According to WC, PdPb2 (space group I4/mcm) has a density of states N(E) averaged over approximately EF ± 0.2 eV of 0.490 states/eV per atom.

At the r2SCAN meta-GGA level, NiAs-type PtPb shows a cell volume per atom of 22.4 Å3/atom. As measured, it has a volume of 21.49 Å³/atom (diffraction).